Simulation summary

Within PBEsol, RbBeCl3 in Cmc21 (+0.8% uniaxial strain parallel to [001]) is found to have a calculated min. direct gap of 5.370 eV. MgZn3O4 in R-3m was studied in Hartree-Fock, where its calculated min. direct gap equals 12.73 eV. As measured, Mg0.25Zn0.75O (alloy, wurtzite, P63mc) has a band gap of 3.8 eV (film, 300 K, optical absorption).